First-principles data

Q: What does LDA give for gallium(III) phosphate (I-4, #82)?
A: The incompressibility is 26 GPa.

Q: What does MACE-MPA-0 (machine-learned potential) give for Pt7Ni (P2/m, #10)?
A: The incompressibility is 247 GPa.

Task: estimate the MACE-MPA-0 (machine-learned potential) result for NaAgHgO2 (I4mm).
Answer: incompressibility 50 GPa

Q: What does PBE give for metallic silver?
A: The incompressibility is 91 GPa.
In the lab, it shows a bulk modulus of 101.2 GPa (single crystal, from literature single-crystal elastic constants).

Task: estimate the r2SCAN result for Rh2As (Fm-3m).
Answer: incompressibility 211 GPa

Q: What does PBEsol give for Al4SbAs3 (P-43m, #215)?
A: The incompressibility is 63 GPa.

Task: estimate the SevenNet-0 (machine-learned potential) result for RuCo2Ni2Si10 (I4mm, #107).
Answer: incompressibility 152 GPa

Q: What does MACE-MPA-0 (machine-learned potential) give for MnFe2Ru2Ni7 (Pmmm, #47)?
A: The incompressibility is 207 GPa.

Q: What does revPBE+D3(BJ) give for Zn3SSe2 (I-4m2, #119)?
A: The incompressibility is 66 GPa.

Task: estimate the PET-OMat-S (machine-learned potential) result for Ag3Cu2NiIn2 (Amm2, #38).
Answer: incompressibility 97 GPa

Task: estimate the PET-OMat-S (machine-learned potential) result for TaAl5C4Si2 (P-3m1).
Answer: incompressibility 126 GPa

Q: What does PET-OMat-S (machine-learned potential) give for Mg2Cd2HgS5 (P3m1, #156)?
A: The incompressibility is 53 GPa.

Task: estimate the MACE-MPA-0 (machine-learned potential) result for CsCl-type AlRh (in the unit cell of FeRh).
Answer: incompressibility 186 GPa

Q: What does PBEsol give for CdO (Fm-3m)?
A: The incompressibility is 146 GPa.
In the lab, it shows a bulk modulus of 140 GPa.

Task: estimate the PBE+D3(BJ) result for AsPSeTe2 (R3m).
Answer: incompressibility 45 GPa

Q: What does PBE give for AlNbRu2 (P4/mmm, #123)?
A: The incompressibility is 222 GPa.

Q: What does LDA give for Zr4CN3 (Pm-3m)?
A: The incompressibility is 280 GPa.

Task: estimate the PBE result for SnGe2Si3N8 (Pm).
Answer: incompressibility 160 GPa

Task: estimate the SevenNet-0 (machine-learned potential) result for lead scandium tantalum oxide (Amm2, #38).
Answer: incompressibility 101 GPa

Q: What does SevenNet-l3i5 (machine-learned potential) give for GeTaCSn (P3m1, #156)?
A: The incompressibility is 95 GPa.

Q: What does LDA give for monoclinic indium(II) selenide?
A: The incompressibility is 34 GPa.
In the lab, it shows a bulk modulus of 44 GPa (equation-of-state fit).

Q: What does SevenNet-l3i5 (machine-learned potential) give for Ta6CP5 (P2/m, #10)?
A: The incompressibility is 161 GPa.

Q: What does PET-OMat-S+D3(BJ) (machine-learned potential) give for cristobalite-type germanium(IV) oxide (P41212, #92)?
A: The incompressibility is 23 GPa.
Measurements on GeO2 (P42/mnm) find a bulk modulus of 259 GPa (single crystal, ultrasonics).

Task: estimate the PBEsol result for Cd2SnS3 (P-3m1, #164).
Answer: incompressibility 76 GPa

Q: What does PBEsol give for zinc-blende CdS (F-43m)?
A: The incompressibility is 61 GPa.
Experimentally, CdS (hexagonal, P63mc) has a bulk modulus of 61.4 GPa (single crystal, 293 K, Reuss value from single-crystal elastic constants).

Task: estimate the PET-OMat-S (machine-learned potential) result for TiHf2NbO8 (C2/m, #12).
Answer: incompressibility 211 GPa

Task: estimate the optB88-vdW result for yttrium monosulphide (Fm-3m, #225) (in the unit cell of ScS).
Answer: incompressibility 194 GPa

Q: What does PBEsol give for body-centered cubic elemental tantalum?
A: The incompressibility is 208 GPa.
In experiments on Ta (Im-3m), the bulk modulus is 197 GPa (polycrystal, 293 K).

Task: estimate the PET-OMat-S (machine-learned potential) result for Cd6SSe2Te3 (C2/m, #12).
Answer: incompressibility 52 GPa

Task: estimate the GFN1-xTB (tight binding) result for In3Ga2AlP6 (Cm).
Answer: incompressibility 70 GPa

Q: What does SevenNet-l3i5 (machine-learned potential) give for NbAlN2 (P-6, #174)?
A: The incompressibility is 220 GPa.

Q: What does r2SCAN give for strontium boride (Pm-3m, #221) (in the unit cell of LaB6)?
A: The incompressibility is 169 GPa.